We ran r²SCAN+rVV10 on Ba12Ga3O4 in Im-3 and found that its average volume per atom is 33.4 A^3/atom. We ran PBEsol on TaNbW in Fmm2 and found that its average volume per atom is 16.8 A^3/atom. When hcp Fe is calculated with r2SCAN, the average volume per atom is 12.2 A^3/atom. As measured, Fe (Im-3m) has a volume of 11.78 Å³/atom (298 K, diffraction). We ran r2SCAN on MnAl2O4 spinel and found that its average volume per atom is 9.8 A^3/atom. We ran r²SCAN+U on Ca8GaCr7F40 in P-1 and found that its average volume per atom is 14.1 A^3/atom. We ran HSE06+D3 on Pb15MgO16 in Cm and found that its average volume per atom is 18.4 A^3/atom. We ran r2SCAN on Cd31WSe32 in Pm-3m and found that its average volume per atom is 22.9 A^3/atom. When Hf6C2N3 in P-31m is calculated with PBEsol, the average volume per atom is 12.7 A^3/atom. When HfTaSi in I4/mmm is calculated with r2SCAN, the average volume per atom is 17.7 A^3/atom. We ran r2SCAN on Bi23TcTe24Se24 in Cm and found that its average volume per atom is 34.0 A^3/atom. When Na2TeO4 in Pbcn is calculated with r²SCAN+rVV10, the average volume per atom is 12.8 A^3/atom. Experiment gives it a volume of 13.22 Å³/atom (diffraction). We ran r²SCAN+rVV10 on C2F6 in C2/m and found that its average volume per atom is 11.5 A^3/atom. When Nd5AgTe4 in Immm is calculated with r²SCAN+rVV10, the average volume per atom is 31.3 A^3/atom. We ran r²SCAN+rVV10 on CuGa2AsTe2 in Cm and found that its average volume per atom is 25.5 A^3/atom. When CeRhSb in Pnma is calculated with r²SCAN+rVV10, the average volume per atom is 22.2 A^3/atom. When it is measured, the volume is 22.42 Å³/atom (293 K, diffraction). We ran r2SCAN on Fe6Ga2Al in P-3m1 and found that its average volume per atom is 12.4 A^3/atom.